Task: estimate the r2SCAN result for ordered NbMo0.5W0.5 in Ama2.
Answer: mean atomic volume 17.1 A^3/atom

Q: What does PET-OMAD-S (machine-learned potential) give for AgCuZnSiS4 in I-4?
A: The mean atomic volume is 18.8 A^3/atom.

Task: estimate the PBEsol result for KCu2VO4 in I-42m.
Answer: mean atomic volume 12.4 A^3/atom

Task: estimate the PBEsol result for Ti6Zn4AlCd in C2/m.
Answer: mean atomic volume 15.5 A^3/atom

Q: What does rev-vdW-DF2 give for rock-salt NaCl?
A: The mean atomic volume is 22.2 A^3/atom.
As measured, it has a volume of 22.43 Å³/atom (298 K, diffraction).

Task: estimate the LDA result for CaMgZnAl in F-43m (at 3 GPa).
Answer: mean atomic volume 18.7 A^3/atom

Q: What does PBEsol give for Ru2InSn in P4/mmm?
A: The mean atomic volume is 16.1 A^3/atom.

Q: What does r2SCAN give for FePdPt2 in P4/mmm?
A: The mean atomic volume is 14.6 A^3/atom.

Task: estimate the PET-OMat-S (machine-learned potential) result for AgIn5S4Se4 in P-42m.
Answer: mean atomic volume 28.6 A^3/atom

Q: What does rVV10 give for HfSnPt2Se8 in P2/m (-2.4% strain applied along the [100] axis)?
A: The mean atomic volume is 24.2 A^3/atom.

Q: What does rev-vdW-DF2 give for 2H-WS2 in P63/mmc (+1% equibiaxial strain in (0001))?
A: The mean atomic volume is 18.3 A^3/atom.
As measured, unstrained WS2 (P63/mmc) has a volume of 17.68 Å³/atom (diffraction).

Q: What does PBEsol give for ZnGeO3 in Amm2 (+1% strain applied along the [010] axis)?
A: The mean atomic volume is 14.3 A^3/atom.

Task: estimate the r2SCAN+rVV10 result for LuNbO4 in C2/m.
Answer: mean atomic volume 14.7 A^3/atom

Q: What does HISS give for MgSiO3 post-perovskite in Cmcm?
A: The mean atomic volume is 8.0 A^3/atom.
Experiment gives MgSiO3 (Pbca) a volume of 10.43 Å³/atom (diffraction).

Q: What does r2SCAN give for HfGe in Fm-3m?
A: The mean atomic volume is 19.9 A^3/atom.

Q: What does PET-OMAD-S (machine-learned potential) give for AuBC4N4 in P-43m?
A: The mean atomic volume is 18.2 A^3/atom.